With PBE+D3(BJ), we obtain for niobium disulphide [#164] an a-axis length of 3.317 Å, a unit-cell parameter c of 5.723 Å, a D<sub>calc</sub> of 4.783 g/cm³, an average nearest-neighbor distance of 2.467 Å and an average interlayer spacing of 5.723 Å. In the lab, NbS2 (P-3m1) shows a = 3.42, c = 5.938 Å (film, 293 K, synchrotron powder XRD). In the lab, NbS2 (phase not stated) shows a density of 4.4 g/cm³.
With GGA-PBEsol, we obtain for Sc3AlGa4O12 [R3] an average volume per atom of 10.3 Å³ per atom.